DFT results

rock-salt BaS [Fm-3m] (+1.5% biaxial strain in the (001) plane) was studied in DFT (PBEsol), where its V/N equals 33.0 Å^3/atom. Experiment gives unstrained BaS (Fm-3m) a volume of 32.58 Å³/atom (diffraction).